First-principles data

tetragonal ordered Mg0.5Zn0.5O (P4/mmm) by GLLB-SC => calculated band gap 3.3 eV [lab value: Mg0.5Zn0.5O (alloy): band gap 4.5 eV (film)]
rhombohedral LiAsO3 (R-3c) by DFT (LDA) => calculated band gap 2.3 eV
trigonal Hg4S2SeTe (P3m1), under biaxial strain of -2% in the (11-20) plane by DFT-PBE => calculated band gap 0.0 eV
rutile SnO2, under biaxial strain of -1% in the (001) plane by GLLB-SC => calculated band gap 2.7 eV [lab value: unstrained SnO2 (rutile, P42/mnm): band gap 3.8 eV (powder, UV-vis-NIR diffuse reflectance)]
trigonal PbSbAsO6 (P-31c) by DFT-PBEsol => calculated band gap 2.0 eV
hexagonal Ti6AlSiC4 (P-6m2), pressure: 4 GPa by optB88-vdW => calculated band gap 0.0 eV
trigonal InBPSb (P3m1) by DFT-PBEsol => calculated band gap 0.2 eV
trigonal InGaPSb (P3m1), pressure: 6 GPa by PBE+D3(BJ) => calculated band gap 0.3 eV
MgCdGa4O8 (F-43m), -1% biaxial strain in the (001) plane by HSE06@PBE => calculated band gap 3.7 eV
monoclinic Ge2BiSbS5 (Cm), uniaxial strain ε = -1.5% along [001] by revTPSS => calculated band gap 0.3 eV
Ge2MoCrTe6, two-dimensional (2D) nanosheet, in-plane ε_xx = ε_yy = -2% by DFT-PBE => calculated band gap 0.0 eV
Sb4GaVO10 (Cm) by mBJ => calculated band gap 2.4 eV
hexagonal ordered InSe0.5S0.5 (P-6m2), under biaxial strain of +1.5% in the (0001) plane by PBE0@PBE => calculated band gap 1.6 eV
rhombohedral Tl3SbS3 (R3m), under +2.25% shear between [0001] and [1-100] by GW (G0W0@PBEsol) (remark: doubtful: the k-points may have missed a band edge, or a crossing of bands) => calculated band gap 1.7 eV [lab value: unstrained Tl3SbS3 (R3m): band gap 1.78 eV (optical spectroscopy)]
Mo3S5Te, two-dimensional (2D) nanosheet, in-plane ε_xx = ε_yy = +2% by HSE06@PBE => calculated band gap 1.9 eV
trigonal Ga2AlPAs2 (P3m1), under biaxial strain of -1.5% in the (11-20) plane by DFT (LDA) => calculated band gap 1.0 eV
tetragonal Na2Mg2CS (P4mm), under biaxial strain of -0.75% in the (001) plane by HSE06@PBE => calculated band gap 1.5 eV
orthorhombic ordered Hf0.75Zr0.25O2 (Amm2) by DFT-PBEsol => calculated band gap 4.3 eV
W2Se3Te, sheet, +1.6% biaxial strain in its plane by WC => calculated band gap 1.2 eV
orthorhombic ScVGe4 (F222) by rSCAN => calculated band gap 0.0 eV
half-Heusler IrMnSb by PBEsol+SOC => calculated band gap 0.0 eV
orthorhombic Ti2N2O (Cmc21), under biaxial strain of +0.75% in the (010) plane by AM05 => calculated band gap 2.1 eV
orthorhombic InS (Pnnm), +4.5% shear strain between [100] and [001] by GW (G0W0@PBE) => calculated band gap 1.5 eV [lab value: unstrained InS (orthorhombic, Pnnm): band gap 1.9 eV]
rhombohedral ordered W0.5Mo0.5S2 (R3m), under biaxial strain of +1% in the (0001) plane by DFT (LDA) => calculated band gap 0.6 eV [lab value: W0.5Mo0.5S2 (R3m): optical gap 1.87 eV (nanostructure, 1 layer, 295 K, reflectance contrast)]